According to SevenNet-l3i5 (machine-learned potential), cubic PdPtMg2 (Fm-3m) has a volume of 16 Å³ per atom.

At the PET-OMat-S (machine-learned potential) level, ThCr2Si2-type BaCo2As2 (I4/mmm) shows a volume of 20 Å³ per atom.

According to PBE, orthorhombic Mo3WNb2 (Cmm2) (-1% equibiaxial strain in (001)) has a volume of 16 Å³ per atom.

According to r2SCAN, trigonal MoWN2 (P3m1) (-1.6% equibiaxial strain in (0001)) has a volume of 10 Å³ per atom.

According to PBEsol, tetragonal InLaN2 (P4/mmm) has a volume of 16 Å³ per atom.

In the lab, CdPt2Sr2 (Immm) shows a volume of 24.86 Å³/atom (293 K, diffraction). At the r2SCAN level, orthorhombic CdPt2Sr2 (Immm) shows a volume of 25 Å³ per atom.

At the PBE level, tetragonal Mg4STe3 (P-4m2) shows a volume of 31 Å³ per atom.

At the PET-OMat-S (machine-learned potential) level, hexagonal Al6AuCo (P-6m2) shows a volume of 16 Å³ per atom.

At the PBEsol level, cubic PbCrSr2O6 (Fm-3m) shows a volume of 13 Å³ per atom.

According to rev-vdW-DF2, hexagonal GaB5N3P3 (P-6m2) has a volume of 13 Å³ per atom.

According to PBEsol, CoCu (R-3m) has a volume of 11 Å³ per atom.

At the PBE+D4 level, Sb7GaAs8 (Pm) shows a volume of 25 Å³ per atom.